hexagonal Ru₂B₃ [P6₃/mmc], iron incorporated on the ruthenium sublattice, 1 in 16
functional: PET-OMat-S (machine-learned potential)
substitution energy: 0.44 eV

tetragonal InAgMgCaSe₄ [I4̄]
functional: PET-MAD-S 1.6 (machine-learned potential)
volume per atom: 29.2 A^3/atom

SrIn5 [P6/mmm]
functional: r²SCAN
remark: doubtful
near-Fermi-level density of states (DOS, window half-width ≈ 0.4 eV): 0.536 states/eV per atom

monoclinic Co₅Ir [Cm], neutral cobalt vacancy (site 2 of 5), 36-atom cell, Co-rich
functional: r²SCAN
energy of formation: 1.81 eV

hexagonal Mo₃NbC₂N₂ [P6̄m2], neutral nitrogen vacancy, 32-atom cell, from the pure elements
functional: GGA-PBEsol
energy of formation: 3.32 eV

monoclinic ScLiSi₂O₆ [C2/c], (001) surface, 10.1 Å film
functional: HSE06
calculated Eg: 4.73 eV

monoclinic ZnRuSr₂O₆ [C2/m], potassium incorporated on the strontium sublattice, 1 in 8
functional: GGA-PBEsol
remark: doubtful: two programs disagree under PBEsol
near-Fermi-level density of states (DOS, window half-width ≈ 0.4 eV): 0.416 states/eV per atom
spin polarization P close to the Fermi level: 56.63 %
cell spin magnetic moment: 6.97 Bohr magnetons

Ru₂TiGe, slab model of the (110) surface, about 8 Å thick, with Pb for the outermost Ge
functional: HSE06
near-Fermi-level density of states (DOS, window half-width ≈ 0.2 eV): 0.361 states/eV per atom

orthorhombic Rh₃Sr₂Sb₄ [Fmmm], (001) surface, 19.9 Å film
functional: HSE06
calculated Eg: 0.00 eV

monoclinic HfSnSe₃ [P2₁/m], nanosheet, 2 layers
functional: r2SCAN+rVV10
cleavage energy: 0.28 J m⁻²

Rb2TiF5 [Immm], (100) surface, 10.0 Å film
functional: HSE06
remark: doubtful: the cells may differ in a second way, such as a distortion that only some of them made, so their differences needn't come from the stated change
calculated Eg: 2.44 eV

trigonal CrMoWC₃ [P3m1]
functional: BEEF-vdW
near-Fermi-level density of states (DOS, window half-width ≈ 0.4 eV): 0.265 states/eV per atom

SrLaCo [Cmcm], (001) surface, 7.9 Å film
functional: r²SCAN
near-Fermi-level density of states (DOS, window half-width ≈ 0.2 eV): 1.128 states/eV per atom

cubic Mn [Pm3̄n], (001) surface, 11.5 Å film
functional: GGA-PBEsol
remark: doubtful
nearest-neighbor distance averaged over all atoms: 2.227 Å
film thickness measured between the outermost atomic centers: 11.21 Å
shortest interatomic distance: 2.134 Å

hexagonal ZrTe₂ [P6₃mc]
functional: r2SCAN+D3(BJ)
unit-cell edge length a: 3.984 Å
unit-cell parameter c: 13.74 Å
calculated density: 6.091 g cm⁻³
nearest-neighbor distance averaged over all atoms: 2.903 Å
mean interlayer d-spacing: 6.871 Å
expt.: ZrTe2 (P-3m1): density 6.38 g/cm³

ScZr2Zn6 [P6/mmm], (10-10) surface, 6.4 Å film
functional: GGA-PBEsol
surface energy per unit area: 1.81 J m⁻²

trigonal NbZrHfS₆ [P312], nanosheet, 2 layers
functional: rVV10
calculated Eg: 0.00 eV

tetragonal Hg₂SiS₄ [I4̄2m], (101) surface, 15.1 Å film
functional: HSE06
nearest-neighbor distance averaged over all atoms: 2.221 Å
film thickness measured between the outermost atomic centers: 13.77 Å
shortest interatomic distance: 2.101 Å

tetragonal PtCs₂H₄ [P4₂/mnm], (100) surface, 9.1 Å film
functional: r²SCAN
surface energy per unit area: 0.20 J m⁻²

tetragonal Ag₂La₄O [I4/mmm]
functional: r2SCAN+D4
volume per atom: 27.3 A^3/atom

orthorhombic PtEr [Pnma]
functional: r²SCAN
near-Fermi-level density of states (DOS, window half-width ≈ 0.2 eV): 1.563 states/eV per atom
spin polarization P close to the Fermi level: -67.10 %
maximum spin magnetic moment on a single atom: 2.835 Bohr magnetons
expt.: ordered moment 8.1 μB (polycrystal, for Er, 4.2 K, neutron diffraction)

monoclinic VZr₄CN₄ [Cm], tin incorporated on the zirconium sublattice (site 4 of 4), 1 in 12
functional: PET-OMat-S (machine-learned potential)
substitution energy: 6.19 eV

ZrTa5Nb4 [P4/mmm], (101) surface, 9.7 Å film
functional: r²SCAN
surface energy per unit area: 2.39 J m⁻²

cubic NbO [Pm3̄m], cerium incorporated on the niobium sublattice, 1 in 12
functional: r²SCAN
substitution energy: 0.22 eV